First-principles data

According to r²SCAN-L, tetragonal CeIrAl4Ga2 (#123) (under an applied pressure of 1.5 GPa) has an average DOS within approximately ±0.2 eV of the Fermi level of 0.860 states/eV per atom.
According to DFT (PBEsol), rhombohedral Pb3CdSe2Te2 (#166) (at the lattice parameters of Pb3ZnSe2Te2) has a calculated Eg of 0.37 eV.
At the SevenNet-l3i5+D3(BJ) (machine-learned potential) level, tetragonal BaSr2GaO4F (#140) shows a stiffness matrix element C44 of 58.76 GPa, a Poisson's ratio (Hill) of 0.245, a polycrystalline P-wave velocity of 5.362 km s⁻¹, a speed of sound (shear waves, polycrystal) of 3.118 km s⁻¹ and a Debye temperature (elastic) of 414.6 K.
At the DFT (r2SCAN) level, B11 TiAu (-1.5% biaxial strain parallel to (110)) shows a 589 nm reflectivity of 55.44 %, a n(589 nm) of 3.678, an extinction coefficient κ (λ = 589 nm) of 3.337, a n(193 nm) of 1.408 and an extinction coefficient κ (λ = 193 nm) of 2.475.
At the rVV10 level, B2Sb4N3P3 (P3m1) shows a density of 4.901 g/cm^3, a mean nearest-neighbor separation of 2.180 angstrom, a unit-cell parameter a of 3.470 angstrom, a cell length c of 20.91 angstrom and a d_avg (B site to first-shell neighbours) of 2.156 angstrom.
At the DFT (r2SCAN) level, SrMgCoGa2 (P4/mmm) (spins alternating (110) planes) (remark: doubtful: the average over energy may be far from the value at the Fermi level itself, and can even change the other way) shows an average DOS within approximately ±0.4 eV of the Fermi level of 0.562 states/eV per atom.
At the DFT (LDA) level, monoclinic Cu4CdSi2S7 (#5) (remark: doubtful: it includes the strain energy of another functional's geometry) shows a heat of formation of -0.58 eV/atom.
At the DFT (PBEsol) level, rhombohedral Sc2Y2GaN5 (#166) (remark: doubtful) shows an ε∞ (isotropic average) of 11.40 and a mean long-wavelength refractive index of 3.377.
According to PBEsol+DMFT, cubic MoNi7 (#225) (-3% biaxial strain parallel to (001)) has a largest long-lived d-shell local moment in the paramagnetic state of 0.401 Bohr magnetons, a largest instantaneous d-shell magnetic moment of 1.788 Bohr magnetons and a mass enhancement m*/m of 1.782.
At the MACE-MPA-0 (machine-learned potential) level, orthorhombic Sn3InO (#63) shows a frequency of the lowest Γ-point optical mode (negative values denote imaginary frequencies) of -198.1 cm⁻¹.
According to hybrid DFT (HSE06), tetragonal CsKCa2Bi2 (#99) has a unit-cell parameter a of 5.477 angstrom, a cell length c of 8.762 angstrom, a density of 4.234 g/cm^3 and a mean nearest-neighbor separation of 3.444 angstrom.
At the DFT (r2SCAN) level, VPd3 (Pm-3m) (-1% biaxial strain in the (001) plane) shows a cell volume per atom of 14.5 Å3/atom. As measured, unstrained VPd3 (I4/mmm) has a volume of 14.34 Å³/atom (diffraction).
At the HSE06+D3(BJ) level, triclinic C4H20B4I2N2O6 (#2) (under an applied pressure of 3 GPa) shows a calculated Eg of 4.27 eV.
According to DFT (PBEsol), tetragonal TiMoHfO9 (#99) (at the lattice parameters of TiMoIrO9) has a net magnetization of 0.33 μ_B/atom.
At the r²SCAN+rVV10 level, Ti4VN4 (I4/m) shows a heat of formation of -1.79 eV/atom.
According to PET-OMat-S (machine-learned potential), monoclinic TlGeTe3 (#11) (under an applied pressure of 1.5 GPa) (remark: doubtful: the cells may differ in a second way, such as a distortion that only some of them made, so their differences needn't come from the stated change) has a cell volume per atom of 30.1 Å3/atom.
At the DFT (PBEsol) level, orthorhombic Cu2Ge2SSe3 (#65) (at the lattice parameters of Sn2Ge2SSe3) shows an average DOS within approximately ±0.2 eV of the Fermi level of 0.780 states/eV per atom.
According to mBEEF, cubic Ba2AlNbO6 (#225) (+2% biaxial strain parallel to (111)) (remark: doubtful: the result may have an error that comes from the set-up or the analysis) has a hole effective mass (harmonic mean over directions) of 1.360 m₀.
At the rSCAN level, NiAl2 (C2/m) (+1.5% biaxial strain in the (100) plane) shows an average DOS within approximately ±0.2 eV of the Fermi level of 0.371 states/eV per atom.
At the DFT (r2SCAN) level, monoclinic PdPt2AsTe (#11) shows a heat of formation of -0.24 eV/atom.
At the r²SCAN+SOC level, ZnSnSb2 (I-42d) (+3% uniaxial strain along [100], other dimensions held) shows an E(ε) − E(0) of 6.076 meV per atom and a uniaxial normal stress (compression negative) of 2.033 GPa.
At the TASK level, Mg4Cd4S7Se (P3m1) (on the lattice of Mg4Zn4S7Se) shows a hole effective mass (harmonic mean over directions) of 0.691 m₀.
At the WC level, rhombohedral GeP (#166) (at the lattice parameters of SiP) shows an average DOS within approximately ±0.2 eV of the Fermi level of 0.063 states/eV per atom.
According to hybrid DFT (HSE06), VIrRhCo (Pmmm) (at 8 GPa) has a calculated Eg of 0.00 eV.
According to DFT (PBEsol), orthorhombic Fe2CoNiGe8 (#71) has a unit-cell parameter a of 6.081 angstrom, a length of lattice vector b of 8.053 angstrom, a cell length c of 8.054 angstrom, a density of 6.823 g/cm^3, a mean nearest-neighbor separation of 2.281 angstrom and a shortest Ni–neighbor distance in the first coordination shell of 2.293 angstrom.
According to EAM (force field), cubic WCo7 (#225) (-1% biaxial strain parallel to (001)) has a cell volume per atom of 11.8 Å3/atom.
According to DFT (r2SCAN), Y2AsSb (P-6m2) has an average DOS within approximately ±0.4 eV of the Fermi level of 0.141 states/eV per atom and a relative energy vs. P63/mmc ordering of 36.20 meV per atom.
According to DFT (PBEsol), hexagonal CaSe (#194) has a bulk modulus B0 of 51 GPa. In the lab, CaSe (NaCl type, Fm-3m) shows a bulk modulus of 49 GPa (mean cation polyhedral modulus, equals crystal's by symmetry).
At the MS-PBEl level, CdI2-type VTe2 (AFM, alternating (10-11) planes) shows an average DOS within approximately ±0.4 eV of the Fermi level of 0.576 states/eV per atom and a largest local magnetic moment (spin contribution) of 1.446 Bohr magnetons.
According to DFT (PBEsol), monoclinic Ba4Zn2N2AsP (#6) has a heat of formation of -0.78 eV/atom.
At the DFT (LDA) level, Co4Pt5In (P4/mmm) shows a frequency of the lowest Γ-point optical mode (negative values denote imaginary frequencies) of 39.67 cm⁻¹.
At the hybrid DFT (HSE06) level, B20 PtAl (#198) ([110] axis strained by +1.5%, remaining dimensions unchanged) shows a calculated Eg of 0.00 eV. In the lab, unstrained PtAl (cubic chiral B20 (FeSi type), P213) shows a band gap of 0 eV (metallic, no gap).